First-principles data

Compound  Symmetry  System  Theory  Remark  Calculated energy band gap [eV]  experiment
AsS2  C2/m  -  HSE06  -  1.6  -
cubic dicalcium stannide  Fm-3m  -  HSE06  -  1.1  Ca2Sn (PbCl2 type, Pnma): band gap = 0.9 eV
Ba4Hf3O10  I4/mmm  -  r2SCAN  -  4.2  -
sodium copper zirconium selenide (NaCuZrSe3)  Pnma  -  HSE06  -  1.0  band gap = 1.0 eV (powder, diffuse reflectance)
As4Te4  P21/c  -  r2SCAN+rVV10  -  0.4  -
Rb8Li8Mg7RuO16  Cm  -  HSE06  -  2.7  -
lithium tungsten oxide (Li7W5O16)  P1  -  r2SCAN+U  -  2.0  -
ScNiIn  P-62m  -  r2SCAN  -  0.0  -
intermetallic Ca3Pt2Ga2  Pbcm  -  r2SCAN  -  0.0  -
sodium platinum selenide (NaPt2Se3)  P6_3mc  -  HSE06  -  1.7  -
technetium iron silicide (Tc3Fe2Si3)  P6_3/mcm  -  r2SCAN  -  0.0  -
ZnInAsSe  R3m  -  HSE06  -  1.0  -
24R-SiC  R3m  -  HSE06  -  2.6  band gap = 2.73 eV (24-layer polytype, optical)
PrBO3  Pnma  -  an optimally tuned hybrid  4f levels left out  7.6  -
barium strontium zirconium oxide (Ba8Sr23ZrO32)  P4/mmm  -  PBE0  -  0.0  -
Ag7Cd16Ga9S32  Cm  no spin  r2SCANh  -  1.4  -
Zn35MnO36  P3m1  -  r2SCAN  -  0.3  -
lead copper tin telluride (Pb7CuSn8Te16)  P1  -  HSEsol  -  0.0  -
nickel indium sulfide (NiIn31S32)  Cm  -  HSE06  -  0.9  -
ScNaGe2O6 pyroxene  -  -  HSE06  -  5.6  -
LuBi17In6O36  P1  -  r2SCANh  -  3.3  -
silver magnesium indium sulfide (AgMg2InS4)  Cm  -  HSE06  -  1.7  -
Ti6Mn2Sr7BaO24  Amm2  -  r2SCAN+U  -  1.2  -
calcium manganese phosphide (CaMn2P2)  I4/mmm  -  r2SCAN  -  0.2  -
barium tin phosphide (BaSnP)  P4/nmm  -  r2SCAN+rVV10  -  0.0  -
AuSbS  Pnma  -  HSE06  -  0.0  -
SnZnAsP  Cc  -  HSE06  -  1.1  -
In2ZnGeN4  I-42m  -  HSE06  -  1.5  -
yttrium scandium oxide (YSc2O4)  Pm  -  r2SCAN  -  0.0  -
orthorhombic nickel monogermanide  Pnma  no spin  r2SCAN+rVV10  -  0.0  -
Cs3SbSe3  P2_13  -  HSE06  -  3.1  -
lithium magnesium chromium oxide (LiMg6CrO8)  Fm-3m  -  HSE06  -  5.4  -